DFT results

formula	theory	lattice constant a [Å]	lattice constant b [Å]	lattice constant c [Å]	measured
mullite-type BiMn2O5	revPBE	7.704	8.651	5.811	a = 7.54, b = 8.534, c = 5.766 Å (diffraction, on the paper's own axes)